First-principles data

Task: estimate the mBJ result for a nitrogen-on-oxygen substitution (N_O) in α-lithium gallium oxide (1 out of 14).
Answer: theoretical HOMO-LUMO gap 3.431 eV

Q: What does GGA-PBEsol give for iodine at a substitutional site (I_Se) in selenium (space group P3121) (1-in-27 doping, with -1% equibiaxial strain parallel to (0001)) (remark: doubtful)?
A: The energy of substitution is 0.36 eV.

Q: What does GGA-PBE give for Ru2FeSn (space group Fm-3m)?
A: The theoretical bandgap energy is 0.00 eV.

Task: estimate the PBE+D3(BJ) result for a neutral sulfur monovacancy (V_S) in Mo2SSe3 (space group P3m1) (-1% biaxial strain in the (0001) plane, 24-atom supercell).
Answer: average outward movement of the atoms coordinating the defect site -0.026 Å and maximum atomic displacement in the host lattice 0.035 Å

Q: What does GW (G0W0 from PBE) give for zinc-blende BP (space group F-43m)?
A: The theoretical bandgap energy is 1.97 eV.
As measured, BP (F-43m) has a band gap of 2.02 eV (zinc blende, single crystal, 298 K, indirect, photo-emf at Au contact).

Task: estimate the r²SCAN result for a film with its surfaces parallel to the (10-10) planes of zirconium mononitride (thickness ≈ 8 Å, Ti substituted for the outermost Zr).
Answer: work function φ 3.21 eV

Q: What does LAK give for In3P2As (space group I4/mmm)?
A: The density of states within about 0.4 eV of the Fermi energy is 0.432 states/eV per atom.

Q: What does GGA-PBEsol give for NiFe (space group R-3m)?
A: The mean Fermi speed is 2.951 10⁵ m/s and the largest on-site spin moment is 2.449 μB.
Measurements on NiFe (alloy, Fm-3m) find an ordered moment of 2.6 μB (for Fe, neutron diffuse scattering).

Q: What does GGA-PBEsol give for PdNi3 (space group Pmmm)?
A: The magnetic moment is 0.57 μ_B/atom.
Experimentally, Ni0.75Pd0.25 (alloy, Fm-3m) has a saturation moment per atom of 0.59 μB.

Q: What does GGA-PBEsol give for BaPbTi2O6 (space group I4mm)?
A: The highest Γ-point phonon frequency of the simulation cell is 789.1 cm⁻¹.

Q: What does WC give for the (100) surface plane of sodium iron arsenide (space group P4/nmm) (t_film = 7.7 Å) (remark: doubtful)?
A: The γ_surf is 1.21 J/m2.

Q: What does LDA give for the (110) surface plane of Fe3NiB2 (space group Fmm2) (t_film = 5.4 Å)?
A: The work function φ is 4.56 eV.

Q: What does HSE06@PBE give for a neutral sulfur monovacancy (V_S) in Ga2S2Te (space group I41md) (calculated in a cell of 30 atoms)?
A: The theoretical largest spacing between adjacent energy levels near the Fermi level is 2.307 eV and the theoretical HOMO-LUMO gap is 2.307 eV.

Task: estimate the LDA result for the (001) surface plane of lead hafnate (space group Pnma) (t_film = 11.6 Å) (remark: doubtful: it includes the strain energy of another functional's geometry).
Answer: γ_surf 1.50 J/m2

Task: estimate the GGA-PBEsol result for the (001) surface of beta-Sn (space group I41/amd) (8.7 Å film) (remark: doubtful).
Answer: density of states within about 0.2 eV of the Fermi energy 0.542 states/eV per atom

Q: What does GGA-PBEsol give for a neutral Si vacancy in MgZnSiO4 (space group Imma) (28-atom cell)?
A: The total magnetic moment per cell is 3.994 μB and the largest on-site spin moment is 0.374 μB.

Task: estimate the GGA-PBE result for CoCuAl (space group F-43m).
Answer: magnetic moment 0.21 μ_B/atom

Q: What does r²SCAN give for Nb substituting for Ti (next to 2 Ag, 4 Cu and 8 Ti) in Ti2AgCu (space group P4mm) (1 in 16)?
A: The density of states within about 0.4 eV of the Fermi energy is 0.566 states/eV per atom.

Task: estimate the GGA-PBEsol result for neutral antisite tin on the lead sublattice (Sn_Pb) in SnPbSSe (space group R3m) (calculated in a cell of 28 atoms).
Answer: average outward movement of the atoms coordinating the defect site -0.051 Å and maximum atomic displacement in the host lattice 0.065 Å

Q: What does GGA-PBE give for a neutral Sb vacancy (site 3 of 5) in In2Al3Sb5 (space group Cm) (30-atom cell)?
A: The average outward movement of the atoms coordinating the defect site is -0.302 Å and the maximum atomic displacement in the host lattice is 1.576 Å.

Q: What does r²SCAN give for neutral interstitial nitrogen (N_i) in TaNbN2 (space group Pmma) (32-atom supercell, elemental reference states) (remark: doubtful: it includes the strain energy of another functional's geometry)?
A: The energy of formation is 4.10 eV.

Task: estimate the GGA-PBEsol result for Al2In2PAs3 (space group Pm).
Answer: mean atomic volume 24.6 Å³ per atom

Q: What does GGA-PBEsol give for a film with its surfaces parallel to the (11-20) planes of thallium bismuth telluride (thickness ≈ 11 Å, Sb substituted for the outermost Bi)?
A: The E_vac − E_CBM is 4.38 eV.

Q: What does HSE06@PBE give for the (11-20) surface plane of YInN2 (space group R-3m) (t_film = 6.9 Å)?
A: The theoretical bandgap energy is 1.11 eV.

Q: What does SevenNet-l3i5 (machine-learned potential) give for BiCrS2Br2 (space group Pmm2) (remark: doubtful: it includes the strain energy of another functional's geometry)?
A: The E_f is -0.62 eV/atom.

Q: What does HSE06+D3(BJ)-ATM give for the (100) surface plane of yttrium niobate (space group P21) (t_film = 10.2 Å)?
A: The E_vac − E_CBM is 3.67 eV.

Q: What does GGA-PBEsol give for a neutral niobium monovacancy (V_Nb) in a sheet of niobium diselenide (calculated in a cell of 36 atoms)?
A: The work function φ is 5.51 eV.

Task: estimate the LDA result for the (010) surface plane of bismuth selenoiodide (space group Pnma) (t_film = 8.5 Å).
Answer: theoretical smallest direct gap 1.857 eV
When BiSeI (Pnma) is measured, the smallest direct gap is 1.39 eV (film, room-temperature photoluminescence peak).

Q: What does HSE06 give for a two-dimensional (2D) nanosheet of Ge2AsP?
A: The theoretical bandgap energy is 2.20 eV.

Q: What does PET-MAD-S 1.6 (machine-learned potential) give for Pb2CGe (space group R3m)?
A: The Voigt–Reuss–Hill shear modulus is 22.82 GPa, the isotropic Young's modulus in the Voigt–Reuss–Hill (VRH) scheme is 59.99 GPa, the elastic stiffness constant C11 is 83.79 GPa, the elastic stiffness constant C12 is 36.87 GPa, the elastic stiffness constant C13 is 36.84 GPa and the elastic stiffness constant C33 is 96.25 GPa.

Q: What does GGA-PBEsol give for the (110) surface of Cs2Pt3S2Se2 (space group Fmm2) (11.2 Å film)?
A: The average nearest-neighbor distance ⟨d_NN⟩ is 2.594 Å, the vertical distance between the film's topmost and bottommost nuclei is 9.637 Å and the minimum interatomic distance is 2.230 Å.

Task: estimate the LDA result for the (010) surface plane of hafnium orthosilicate (space group Cmmm) (t_film = 9.8 Å).
Answer: valence band maximum below the vacuum level 7.12 eV